First-principles data

Calculations on ordered Hf0.75Ti0.25O2 (I-42m, tetragonal) with GGA-PBEsol yield an electron effective mass of 2.86 electron masses.
Calculations on ordered Hf0.5Ti0.5IrSi2 (Pm, monoclinic) (biaxial ε∥ = -1%, (001) plane) with GGA-PBEsol yield a volume of 14 Å³ per atom.
Calculations on Co2AuCu3Sn6 (P312) (+3.6% uniaxial strain along [11-20]) with MACE-MPA-0 (machine-learned potential) yield an energy relative to the unstrained cell of 5.389 meV/atom and a uniaxial stress, positive in tension of 2.479 GPa.
With GGA-PBEsol, we obtain for trigonal magnesium antimonide a volume of 26 Å³ per atom. In experiments on Mg3Sb2 (P-3m1), the volume is 26.18 Å³/atom (diffraction).
With GGA-PBEsol, we obtain for IrCo4 (I4/mmm) a density of 12.70 g/cm³, a mean distance to the nearest neighbour of 2.460 Å, a lattice constant a of 2.561 Å and a mean distance from the Ir site to its 12 nearest neighbours of 2.567 Å.
Calculations on W3MoSe8 (Pmm2) (+0.75% biaxial strain in the (010) plane) with GFN1-xTB (tight binding) yield a volume of 19 Å³ per atom.
With GGA-PBE, we obtain for PtNi2Si6 (P-3m1, trigonal) (using the CoNi2Si6 cell parameters) a mean distance to the nearest neighbour of 2.287 Å and a mean distance from the Pt site to its 8 nearest neighbours of 2.421 Å.
Calculations on a 2D sheet of copper iodide (uniaxial strain of -1.5% in the sheet plane, transverse to the shortest primitive vector) with GGA-PBE yield an ionization energy of 4.7 eV.
Calculations on Mo2Sn2S7Se (P3m1) with optB88-vdW yield a density of states within about 0.4 eV of the Fermi level of 0.195 states/eV per atom.
With GGA-PBE, we obtain for Al2CS (R3m) (-3.6% biaxial strain in the (0001) plane, other dimensions held) a mean distance to the nearest neighbour of 2.009 Å, a shortest distance from S to its first shell of neighbours of 2.283 Å and a longest distance from S to its first shell of neighbours of 2.570 Å.
With LDA, we obtain for Co7Ge4 (P-6m2) (+0.5% biaxial strain in the (0001) plane) a lattice constant a of 3.901 Å, a lattice constant c of 9.661 Å, a density of 9.169 g/cm³, a mean distance to the nearest neighbour of 2.305 Å, a shortest distance from Co to its first shell of neighbours of 2.252 Å and a longest distance from Co to its first shell of neighbours of 2.587 Å.
With PET-OMat-S+D3(BJ) (machine-learned potential), we obtain for ordered Mg0.5Zn0.5O (R3m, rhombohedral) (biaxial ε∥ = +3%, (0001) plane) a volume of 12 Å³ per atom.
Calculations on Hf2P3I3 (Pm, monoclinic) (biaxial ε∥ = +1%, (001) plane) with PBE+D3(BJ) yield a longest distance from P to its first shell of neighbours of 2.216 Å and a strain normal to the (001) plane of -0.697 %.
Calculations on Hg7S4Se3 (R3m, rhombohedral) with Stillinger-Weber (force field) yield an elastic constant C44 of 19.50 GPa.
Calculations on IrCo3 (Pm-3m) with r²SCAN (remark: doubtful) yield a volume of 12 Å³ per atom.
With GGA-PBEsol, we obtain for Al3P2As (P3m1, trigonal) a bulk modulus of 82 GPa.
Calculations on TiReGe (P-62m, hexagonal) with r²SCAN yield a lattice constant a of 6.903 Å, a lattice constant c of 3.273 Å, a density of 11.31 g/cm³, a mean distance to the nearest neighbour of 2.551 Å, a shortest distance from Re to its first shell of neighbours of 2.457 Å and a longest distance from Re to its first shell of neighbours of 2.568 Å.
With GGA-PBE, we obtain for ordered Ga0.4Al0.6As (I-4m2, tetragonal) (biaxial ε∥ = +0.8%, (001) plane) a lattice constant a of 4.096 Å, a lattice constant c of 28.42 Å, a density of 4.145 g/cm³, a mean distance to the nearest neighbour of 2.490 Å, a shortest distance from Ga to its first shell of neighbours of 2.499 Å and a longest distance from Ga to its first shell of neighbours of 2.499 Å.
Calculations on ordered Sn0.25Ge0.75O2 (P2, monoclinic) (-1% [001] uniaxial strain) with optB88-vdW (remark: doubtful) yield a hole mass (harmonic mean over directions) of 0.736 m_e.
Calculations on rock-salt SnP (Fm-3m) with LDA yield a density of states within about 0.2 eV of the Fermi level of 0.322 states/eV per atom and a mean Fermi velocity of 13.97 10⁵ m/s.
With vdW-DF-cx, we obtain for TiPt3Si3Ge (Pm, monoclinic) a volume of 16 Å³ per atom.
With GGA-PBEsol, we obtain for sodium orthostannate (P-1, triclinic) (-3% [001] uniaxial strain) a calculated smallest direct gap of 2.185 eV.
Calculations on tin dioxide (I-4, tetragonal) with RPBE (remark: doubtful: it includes the strain energy of another functional's geometry) yield a formation energy of -1.2 eV per atom. Measurements on SnO2 (P42/mnm) find a formation enthalpy of -577.6 kJ/mol (298 K).
Calculations on KBiHf2O6 (Pmm2, orthorhombic) (-3% [010] uniaxial strain) with r²SCAN yield a uniaxial stress, positive in tension of -7.270 GPa.